When a W-for-Mo substitution (WMo) in hexagonal nickel molybdenum phosphide (NiMoP2) (#194) (1/8 substitution) is calculated with PBE, the lattice constant a is 3.348 Å, the lattice constant c is 11.19 Å, the mean distance from the doped site to its 8 nearest neighbours is 2.553 Å and the change in volume per atom is 0.077 %.

We ran PBE on the (010) surface plane of orthorhombic Nb-W compound NbW (#67) (slab thickness = 9.2 Å) and found that its density of states within about 0.2 eV of the Fermi level is 0.931 states/eV per atom.

We ran SevenNet-l3i5 (machine-learned potential) on the (11-20) surface of La2NiSi3 (P-6m2) (4.0 Å film) and found that its surface energy is 1.0 J/m².

We ran PBE on a 2D sheet of monoclinic ordered GeS0.5Se0.5 (#11) (1 ML) and found that its ionization potential is 4.6 eV. In the lab, GeS0.5Se0.5 (alloy, Pnma) shows an ionisation energy of 5.6 eV (XPS).

We ran GFN1-xTB (tight binding) on tetragonal C1 Ge1 Si2 (#115) and found that its density of states within about 0.4 eV of the Fermi level is 0.148 states/eV per atom.

We ran PET-OMat-S (machine-learned potential) on a 2D sheet of rhombohedral Bi1 Sb1 Se3 (#160) (1 ML) (remark: doubtful: it includes the strain energy of another functional's geometry) and found that its energy of formation is -0.3 eV per atom.

We ran PBE0 on hexagonal BaI2 and found that its calculated widest gap near the Fermi level is 4.546 eV and its calculated gap between filled and empty levels is 4.546 eV.

We ran PBEsol+D3 on the (100) surface plane of tetragonal ordered Ga0.5Al0.5P (#115) (slab thickness = 5.8 Å) and found that its ionization potential is 5.6 eV.

When a neutral P self-interstitial (P_i) in trigonal Al2 As2 Ga1 P1 (#156) (24-atom supercell, elemental reference states) is calculated with SevenNet-0 (machine-learned potential), the defect formation energy is 2.1 eV.

When TiVCN (R3m) is calculated with r²SCAN+rVV10, the density of states within about 0.4 eV of the Fermi level is 0.427 states/eV per atom.

When As substituting for S in a sheet of TiSSe (25% As) is calculated with LDA (remark: doubtful), the work function is 6.1 eV.

When Au2InGa2 (P63/mmc) is calculated with PBE+D3, the density of states within about 0.4 eV of the Fermi level is 0.331 states/eV per atom.